Compound & Symmetry & Case & observed & Theory & Result \\
\hline
monoclinic La$_{3}$N$_{2}$Sb & #11 & temperature: 300 & - & Boltzmann equation in r²SCAN & mean lattice thermal conductivity at 300 K by the Boltzmann equation in r2SCAN 2.36 W/(m K); lattice thermal conductivity in its worst direction at 300 K by the Boltzmann equation in r2SCAN 1.05 W/(m K); ratio of the best direction's lattice thermal conductivity to the worst's at 300 K by the Boltzmann equation in r2SCAN 4.27; mean width of the phonons, as a share of their frequency, at 300 K by the Boltzmann equation in r2SCAN 1.80 %; share of the lattice thermal conductivity that is tunnelling between modes at 300 K by the Boltzmann equation in r2SCAN 6.43 % \\
orthorhombic Ca$_{4}$Ge$_{3}$Ni$_{4}$ & #63 & - & - & DFT (r2SCAN) & energy of formation -0.54 eV/atom \\
rhombohedral Rh$_{2}$Sr$_{3}$ & #148 & - & - & DFT (r2SCAN) & bulk modulus 29 GPa \\
monoclinic HgO$_{4}$Y$_{2}$ (001) & #12 & - & - & DFT (r2SCAN) & surface energy 0.64 J/m2 \\
cubic Cr$_{4}$S$_{8}$Sn & #216 & - & - & Boltzmann equation in r²SCAN & share of the lattice thermal conductivity that is tunnelling between modes at 300 K by the Boltzmann equation in r2SCAN 1.20 %; mean width of the phonons, as a share of their frequency, at 300 K by the Boltzmann equation in r2SCAN 0.54 % \\
trigonal P$_{2}$SrZn$_{2}$ (10-11) & #164 & - & P2SrZn2 (P-3m1): ionisation energy = 5 eV (powder, photoelectron yield spectroscopy) & DFT (r2SCAN) & ionization energy 3.75 eV \\
cubic CPa & #225 & - & - & Eliashberg theory (on r²SCAN's linear response, with PBEsol's spin-orbit correction) & coherence length without defects in r2SCAN, with any correction for spin-orbit coupling 78 nm; product of λ and the phonons' mean square energy in r2SCAN, with any correction for spin-orbit coupling 688 meV²; logarithmic mean energy of the phonons that couple 27.8 meV \\
O3-CrKO$_{2}$ (10-14) & - & - & - & r²SCAN+U & ionization energy 2.83 eV \\
tetragonal La$_{2}$Se$_{4}$Sr (112) & #122 & - & - & DFT (r2SCAN) & surface energy 0.64 J/m2 \\
monoclinic BaF$_{2}$MoO$_{5}$Te & #14 & - & - & hybrid DFT (HSE06) & computed least direct gap 3.90 eV \\
tetragonal Co$_{5}$GaMn$_{4}$ (100) & #123 & - & - & DFT (r2SCAN) & surface energy 2.19 J/m2 \\
PdP4 & P21/c & - & - & DFT (r2SCAN) & shear modulus 38 GPa; Young's modulus 100 GPa \\